DFT results

| Crystal | Symmetry | System | expt. | Theory | Remark | Result |
|---|---|---|---|---|---|---|
| ordered Mg<sub>0.6</sub>Hg<sub>0.2</sub>Zn<sub>0.2</sub>Te | R3m | - | - | TASK | - | calculated smallest direct gap 1.536 eV |
| MgAlAsSe | R3m | - | - | HSE06 | - | calculated smallest direct gap 2.702 eV |
| CdZn7S7Se | P3m1 | - | - | HSE06 | - | calculated smallest direct gap 1.840 eV; median energy of the optical transitions 7.185 eV |
| ordered LuTa<sub>0.5</sub>Nb<sub>0.5</sub>N<sub>2</sub>O | Pm | - | - | B3LYP | - | calculated smallest direct gap 4.005 eV |
| GaN | P42/mnm | - | GaN (P63mc): band gap 3.3 eV (0 K, direct); GaN (hexagonal, P63mc): hole mass 0.8 m_e (300 K) | HSEsol | - | calculated smallest direct gap 3.117 eV; hole mass (harmonic mean over directions) 0.852 m_e |
| Hf2Ti2SnS10 | C2/m | at 2 GPa | - | rev-vdW-DF2 | doubtful: the gap is so narrow that the bands may be crossed or inverted | calculated smallest direct gap 0.407 eV |
| In2GaSe2S | P3m1 | at 0.5 GPa | - | HSE06+D3 | - | calculated smallest direct gap 1.419 eV; hole mass (harmonic mean over directions) 0.329 m_e |
| calcium metaborate | Cccm | - | - | DSH | - | calculated smallest direct gap 9.549 eV |
| SrPbMo<sub>2</sub>O<sub>8</sub> | I-4 | -0.8% uniaxial deformation along [001] | - | HSE06 | - | calculated smallest direct gap 4.729 eV; energy relative to the unstrained cell 0.178 meV/atom; uniaxial stress, positive in tension -0.591 GPa |
| Li<sub>2</sub>PbSnS<sub>2</sub>Se<sub>2</sub> | P2 | ε<sub>biax</sub> = +1.5% in the (001) plane, all other strains zero | - | HSE06 | - | calculated smallest direct gap 2.881 eV; energy relative to the unstrained cell 2.008 meV/atom; mean in-plane stress, positive in tension 0.969 GPa |
| silver thiogallate | R-3m | +2.25% [11-20]/[1-100] shear strain | unstrained AgGaS2 (I-42d): band gap 2.56 eV | HSE06 | - | calculated smallest direct gap 2.270 eV; hole mass (harmonic mean over directions) 0.556 m_e; energy relative to the unstrained cell 1.062 meV/atom; shear stress 0.735 GPa |
| BiSbTe<sub>3</sub> | - | 2D sheet | - | MS2 | - | calculated smallest direct gap 1.079 eV |
| calcium metavanadate | C2/m | ε<sub>biax</sub> = +2.4% in the (001) plane, all other strains zero | - | HSE06 | - | calculated smallest direct gap 4.568 eV; energy relative to the unstrained cell 7.092 meV/atom; mean in-plane stress, positive in tension 3.454 GPa |
| BaCaAsBr | R-3m | - | - | DD-r2SCANH | - | calculated smallest direct gap 3.407 eV |
| AuAsS | Pca2<sub>1</sub> | under biaxial strain of -1.5% in the (001) plane | - | r2SCAN+D3(BJ) | - | calculated smallest direct gap 0.826 eV |
| In<sub>6</sub>AlAs<sub>6</sub>P | R3m | - | - | HSE06 | - | calculated smallest direct gap 0.681 eV |
| cadmium selenide | P6<sub>3</sub>/mmc | - | CdSe (α, P63mc): band gap 1.74 eV (298 K) | HSE06 | - | calculated smallest direct gap 1.357 eV |
| rock salt NaCl | - | under biaxial strain of +0.75% in the (110) plane | unstrained NaCl (Fm-3m): band gap 8.75 eV | LDA | - | calculated smallest direct gap 4.920 eV |
| w-aluminum nitride | - | - | band gap 6.19 eV (7 K) | PBEsol | - | calculated smallest direct gap 4.112 eV |
| C<sub>6</sub>H<sub>6</sub>I<sub>2</sub>N<sub>2</sub>O | P-1 | - | - | optB88-vdW | - | calculated smallest direct gap 2.157 eV |
| CsBiS2 | R3m | - | CsBiS2 (β, CsSbS2 type, P21/c): band gap 1.43 eV | PBEsol | - | calculated smallest direct gap 1.469 eV |
| copper(I) dicyanamide | Pnma | pressure: 12 GPa | - | r2SCAN0 | - | calculated smallest direct gap 4.336 eV |
| wurtzite indium(III) nitride | - | under biaxial strain of +0.75% in the (0001) plane | unstrained InN (P63mc): band gap 0.7 eV (300 K, direct) | SCAN | doubtful: the gap is so narrow that the bands may be crossed or inverted | calculated smallest direct gap 0.042 eV |
| BaBi2S6 | P-31m | - | - | HISS | - | calculated smallest direct gap 1.195 eV |
| Li<sub>7</sub>TaO<sub>6</sub> | R3 | - | - | evGW0@r2SCAN | - | calculated smallest direct gap 7.629 eV |
| CsNa<sub>2</sub>TaSe<sub>3</sub>S | Cm | - | - | LDA | - | calculated smallest direct gap 1.966 eV |
| C<sub>20</sub>H<sub>12</sub>I<sub>2</sub>N<sub>4</sub>O<sub>4</sub> | Cc | - | - | PBEsol0 | - | calculated smallest direct gap 2.734 eV |
| ordered Sn<sub>0.5</sub>Ge<sub>0.5</sub>O<sub>2</sub> | P2<sub>1</sub>/c | - | - | HSEsol | - | calculated smallest direct gap 2.869 eV |
| sulphur dioxide | Fm-3m | - | - | HSE06+D3(BJ) | - | calculated smallest direct gap 1.636 eV |
| Ca3Al3Ge2NbO14 | P321 | - | - | TASK | - | calculated smallest direct gap 4.991 eV |
| C<sub>12</sub>H<sub>4</sub>F<sub>4</sub>Cl<sub>2</sub>O<sub>2</sub> | P-1 | pressure: 3 GPa | - | HSE06+D3(BJ) | - | calculated smallest direct gap 2.238 eV |
| cubic BTO | - | - | band gap 3.41 eV (thermal gap from high-temperature equilibrium conductivity (above 600 C), conductivity minimum vs PO2) | AK13 | - | calculated smallest direct gap 2.304 eV |